First-principles data

* Mo$_3$Hg in Pm-3n: r2SCAN meta-GGA volume 16.4 Å³/atom
* Pb2CuO2Br in C2/m: r2SCAN+rVV10 volume 21.5 Å³/atom
* LiMnCrF$_6$ in P2/c: DFT (PBE) volume 14.7 Å³/atom
* NiGeF$_6$ in R-3: r2SCAN+U volume 11.5 Å³/atom
* AgRuO$_3$ in Pnma: r2SCAN meta-GGA volume 11.1 Å³/atom
* TiBeGe in P6$_3$/mmc: r2SCAN meta-GGA volume 13.3 Å³/atom
* In$_2$CrWO$_6$ in R-3: r2SCAN meta-GGA volume 11.9 Å³/atom
* LiAg$_2$BiNiO$_5$ in C2/m: r2SCAN+U volume 13.4 Å³/atom
* SrGe4O9 in P321: HSE06 hybrid DFT volume 12.8 Å³/atom [experiment: volume 12.60 Å³/atom (293 K, diffraction)]
* PbS in R3m: r2SCAN meta-GGA volume 41.7 Å³/atom [experiment: PbS (Fm-3m): volume 25.91 Å³/atom (150 K, diffraction)]
* Mn9Al in P21: r2SCAN meta-GGA volume 14.2 Å³/atom
* B$_4$H$_4$S$_6$ in P1: r2SCAN+D4 volume 17.7 Å³/atom
* Ca4PtP2 in R-3m: HSE06 hybrid DFT volume 24.5 Å³/atom
* Tc2OsC in P-3m1: r2SCAN meta-GGA volume 11.9 Å³/atom
* Rb$_2$SiBrF$_5$ in P4/nmm: r2SCAN+rVV10 volume 20.5 Å³/atom
* K$_3$CrBr$_5$F in Pm: r2SCAN+U volume 29.6 Å³/atom